Simulation summary

crystal, space group, system, theory, calculated band gap [eV], observed
ZrIrSi, Pnma, on the lattice of NbIrSi, HSE12s, 0.00, "unstrained ZrIrSi (Pnma): band gap = 0 eV (a metal, no gap)"
CSe₂ (carbon diselenide), "Pa3̄, #205", at a pressure of 6 GPa, HSE06, 2.29, -
C₄H₆N₂Te₄, "P1̄, #2", at a pressure of 1 GPa, HSE06+D3, 1.32, -
As1 Ir1 La1, "I4₁md, #109", uniaxial strain ε = -3% along [100], optB88-vdW, 0.00, "unstrained As1 Ir1 La1 (I41md): band gap = 0 eV (a metal, no gap)"
ordered AlZrTe₀.₅Se₀.₅, "P4mm, #99", biaxially strained by -1% in the (110) plane, revTPSS, 0.00, -
ordered Hf₀.₅Zr₀.₅SnO₄, "Pm, #6", -, HSE06, 4.56, -
Mg2 O7 Ta2, "C2/m, #12", uniaxial strain ε = -1.5% along [100], optB88-vdW, 3.82, -
C₁₆H₈N₂, "P1̄, #2", -, HSE06+D3, 2.18, -
ordered BeSn₀.₅Ge₀.₅P₀.₅As₁.₅, "P1, #1", -, GLLB-SC, 1.21, -
Ti3Au5, P4/mmm, +0.75% shear strain between [001] and [100], PBEsol+DMFT, 0.00, -
CuS (copper(II) sulfide), "F4̄3m, #216", -, PBEsol+DMFT, 0.00, -
2H-zinc selenide, -, -, GLLB-SC, 2.24, "band gap = 2.8 eV (wurtzite, 300 K, direct)"
Cu2 Hf1 S2 Se1, "C2/m, #12", -, r2SCAN, 0.85, -
Ti2Rh, I4/mmm, -3% uniaxial strain along [001], PBEsol, 0.00, "unstrained Ti2Rh (phase not stated): band gap = 0 eV (a metal, no gap)"
Cd1 Hg4 S2 Se4 Zn1, "Cm, #8", "+4.5% equibiaxial strain in (100), other strain components zero", HSE06, 0.41, -
Bi2 S2 Se1, "Immm, #71", -, r2SCAN0, 1.96, -